DFT results

- trimanganese dinitride [P4/mmm]: r2SCAN+rVV10 density of states within about 0.4 eV of the Fermi energy 0.328 states/eV per atom, maximum spin magnetic moment on a single atom 3.475 μB [experimental value: Mn3N2 (I4/mmm): ordered moment 3.4 μB (for Mn, 11 K, neutron powder diffraction)]
- Zr2Nb2Pd [I4/mmm]: optB88-vdW density of states within about 0.4 eV of the Fermi energy 0.915 states/eV per atom
- ScTaFe4 [F-43m], neutral Fe_Sc, 24-atom cell: r²SCAN density of states within about 0.4 eV of the Fermi energy 0.558 states/eV per atom, spin polarization near E_F -5.01 %, total spin magnetic moment of the cell 34.27 μB, maximum spin magnetic moment on a single atom 3.125 μB
- YPt4GaAl2 [R-3m], Si_Ga, 1 in 4: PBEsol density of states within about 0.4 eV of the Fermi energy 0.257 states/eV per atom